DFT results

HSE06 predicts that KTh2Se6 [Immm, No. 71] has an atomic volume of 28.9 Å^3/atom.

r2SCAN+U predicts that GeVO3 [R3c, No. 161] has an atomic volume of 10.1 Å^3/atom.

r2SCAN gives LiGdSiTe4 [Pnma, No. 62] an atomic volume of 33.0 Å^3/atom.

r2SCAN gives Gd6PdGa3 [Immm, No. 71] an atomic volume of 25.7 Å^3/atom.

PBE gives LiCaAs [Pnma, No. 62] an atomic volume of 20.7 Å^3/atom.

In experiments on LiB3O5 (Pna21), the volume is 9.09 Å³/atom (98 K, diffraction). r2SCAN+D4 gives LiB3O5 [P1] an atomic volume of 8.0 Å^3/atom.

r2SCAN gives Mn2Ir4P [I4/mmm, No. 139] an atomic volume of 14.0 Å^3/atom.

r2SCAN+rVV10 gives Rb2LiTaO4 [I-4, No. 82] an atomic volume of 17.3 Å^3/atom.

Experimentally, RhSn (P213) has a volume of 16.90 Å³/atom (diffraction). r2SCAN gives RhSn [P63/mmc] an atomic volume of 19.0 Å^3/atom.

r2SCAN gives KB2H7 [P212121, No. 19] an atomic volume of 10.6 Å^3/atom.

PBE predicts that HfB [C2/m, No. 12] has an atomic volume of 13.1 Å^3/atom.

In experiments on Nd2SnS5 (Pbam), the volume is 21.40 Å³/atom (293 K, diffraction). PBE gives Nd2SnS5 [Pbam] an atomic volume of 22.4 Å^3/atom.

r2SCAN+rVV10 gives PbAlF5 [Cmmm] an atomic volume of 12.6 Å^3/atom.

r2SCAN+U gives Ba4Fe3O7 [Immm, No. 71] an atomic volume of 16.5 Å^3/atom.

r2SCAN+U gives NiGaF6 [R-3] an atomic volume of 11.4 Å^3/atom.

r2SCAN+rVV10 gives 1T-LiTiSe2 [P-3m1] an atomic volume of 18.5 Å^3/atom.